DFT results

As measured, Sr2ZnTeO6 (C2/m) has a band gap of 4.14 eV (powder, 298 K, diffuse reflectance). Within HSE06, Sr2ZnTeO6 [C2/m, #12] is found to have a calculated E_gap of 3.60 eV. Within r²SCAN+rVV10, the (11-1) surface of Li2Ga2TeS3 [C2, #5] is found to have a surface formation energy of 0.59 J/m^2.